Simulation summary

MgS (space group P3m1), +2% biaxial strain in the (0001) plane by PBEsol+D3(BJ) => average volume per atom 22.9 Å³ per atom; vs observed: unstrained MgS (Fm-3m): volume = 17.61 Å³/atom (diffraction)
rutile TiO2 (space group P42/mnm), +1% uniaxial strain along [100] by DFT-PBEsol => average volume per atom 10.4 Å³ per atom; vs observed: unstrained TiO2 (P42/mnm): volume = 10.39 Å³/atom (300 K, diffraction)
ordered Ga$_{0.25}$Al$_{0.75}$N (space group Cm) by PET-OMat-S+D3(BJ) (machine-learned potential) => average volume per atom 10.7 Å³ per atom
PdZnPb8 (space group C222), +0.8% biaxial strain in the (010) plane by DFT-PBEsol => average volume per atom 27.6 Å³ per atom
bcc Fe (space group Im-3m) by optB86b-vdW => average volume per atom 11.0 Å³ per atom; vs observed: volume = 11.84 Å³/atom (diffraction)
hcp ruthenium (space group P6$_{3}$/mmc), at 8 GPa by GFN1-xTB (tight binding) => average volume per atom 13.6 Å³ per atom; vs observed: Ru (P63/mmc) at ambient pressure: volume = 13.55 Å³/atom (diffraction)
ordered ZnSe$_{0.5}$Te$_{0.5}$ (space group P3m1), -1.5% biaxial strain in the (11-20) plane by PET-MAD-S 1.6 (machine-learned potential) => average volume per atom 25.2 Å³ per atom
ordered Hf$_{0.5}$Ti$_{0.5}$O$_{2}$ (space group P2$_{1}$2$_{1}$2) by DFT-PBE => average volume per atom 11.4 Å³ per atom
Si$_{3}$C (space group P3m1), at 1.5 GPa by DFT-PBEsol => average volume per atom 14.3 Å³ per atom
PbSnSTe (space group P4/mmm), at 3 GPa by PW91 => average volume per atom 28.9 Å³ per atom
Hf$_{2}$TiVO$_{8}$ (space group Cm), +2% biaxial strain in the (100) plane by SevenNet-0 (machine-learned potential) => average volume per atom 13.7 Å³ per atom
AuHg$_{3}$ (space group Pm$\bar{3}$m) by rSCAN => average volume per atom 21.9 Å³ per atom
cubic NaTaO3 (space group Pm-3m) by PW91 => average volume per atom 12.5 Å³ per atom; vs observed: volume = 12.15 Å³/atom (diffraction)
W$_{2}$SO$_{9}$ (space group Cmmm) by PET-OMat-S (machine-learned potential) => average volume per atom 13.7 Å³ per atom
ordered Cd$_{0.4}$Zn$_{0.6}$Te (space group R3m) by SevenNet-l3i5+D3(BJ) (machine-learned potential) => average volume per atom 30.8 Å³ per atom
Na4PtO4 (space group I4/m) by DFT-PBE => average volume per atom 13.8 Å³ per atom